Simulation summary

compound	symmetry	system	theory	theoretical band gap [eV]	measured
Ba2SeH2	#139	-	HSE06	2.96	-
CsNaLiTaS4	I-4	at 1 GPa	HSE06	3.55	-
GaAl3BAs5	#160	-	HSE06	0.98	-
CdI2-type HfS2	-	uniaxially strained by +3% along [1-100]	DSH	1.92	unstrained HfS2 (1T layered, P-3m1): band gap = 2.0 eV
POFCl2	#14	external pressure of 6 GPa	MS0	6.31	-
TlHS	#2	-	HSE06+D3(BJ)	1.36	-
Ga4AsP2Sb	I-4	-	BEEF-vdW	0.46	-
ZnSe (zinc selenide)	-	uniaxial ε_[110] = +4.5%, ε_⊥ = 0	r²SCAN+D3(BJ)	1.67	unstrained ZnSe (zincblende, F-43m): band gap = 2.7 eV (298 K)